compound; space group; system; functional; remark; result; measured
dipotassium diselenide; P6̄2m; -; HSE; -; "calculated largest Eg near the Fermi energy 1.699 eV; calculated HOMO-LUMO energy gap ΔEHL 1.699 eV"; -
Cs₃MnO₃; P1; Ba at the Cs position (5-fold site), 1 of 12 replaced; HSE; -; ΔE_sub -0.7 eV; -
(100)-oriented Mn₄GaAl₅ surface; C2/m; film thickness 17.7 Å; AM05; -; "electronic DOS in a window of about ±0.2 eV centered on the Fermi energy 0.747 states/eV per atom; spin polarization ratio near the Fermi energy -21.88 %; maximum spin magnetic moment on a single atom 3.692 Bohr magnetons"; -
La₂Zn₄SnGe₃; C222; Al at the Ge position (4-fold site), 1 of 9 replaced; GGA-PBEsol; -; electronic DOS in a window of about ±0.4 eV centered on the Fermi energy 0.429 states/eV per atom; -
(110)-oriented Rh₂CoAl surface; Fm3̄m; film thickness 4.2 Å; GGA-PBEsol; -; calculated energy gap 0.0 eV; -
RuPS; P21/c; (001) surface, 10.8 Å film; HSE; -; IP 5.6 eV; -
PbTi2O5; Pmmn; (100) surface, 5.6 Å film; HSE12s; -; IP 6.1 eV; -
NaAuPbTe₂; P1̄; neutral Pb self-interstitial, 30-atom supercell; HSE03; -; "calculated largest Eg near the Fermi energy 0.628 eV; calculated HOMO-LUMO energy gap ΔEHL 0.628 eV"; -
La₂Ir₄InAs₃; P4̄m2; -; r²SCAN; -; "unit-cell edge length a 4.188 angstrom; lattice constant c 11.01 angstrom"; -
Mg₇In; C2/m; -; mBEEF; -; electronic DOS in a window of about ±0.4 eV centered on the Fermi energy 0.407 states/eV per atom; -
MgZr3N; Pmmm; neutral O interstitial, 30-atom cell; HISS; -; electronic DOS in a window of about ±0.4 eV centered on the Fermi energy 0.408 states/eV per atom; -
Ba₇Bi₃O₂; I4/mmm; -; r²SCAN; -; electronic DOS in a window of about ±0.4 eV centered on the Fermi energy 0.464 states/eV per atom; -
delafossite CuGaO2; R-3m; Mn substituting for Cu, 14.3% Mn; M08-HX; doubtful; calculated largest Eg near the Fermi energy 3.480 eV; undoped CuGaO2 (R-3m): band gap 2.55 eV (powder, optical absorption)
LiLuSeS; P1; -; PET-MAD-S 1.6 (machine-learned potential); -; "Hill-averaged shear modulus GH 32.78 GPa; Young's modulus E in the Hill approximation 80.38 GPa; frequency of the highest optical mode at Γ in the computed cell 284.0 cm-1; mixing energy relative to LiLuS₂ and LiLuSe₂ in the R3̄m structure 5.842 meV/atom; Poisson's ratio (Voigt–Reuss–Hill average) 0.226; longitudinal wave speed cL in a polycrystal 3.966 km s⁻¹"; -
(112̄0)-oriented V₂Ru surface; P3̄m1; film thickness 8.4 Å; GGA-PBEsol; -; surface energy γ 3.1 J/m²; -
(110)-oriented Hf₂NiC surface; Cmcm; film thickness 16.4 Å; HISS; -; electronic DOS in a window of about ±0.2 eV centered on the Fermi energy 0.345 states/eV per atom; -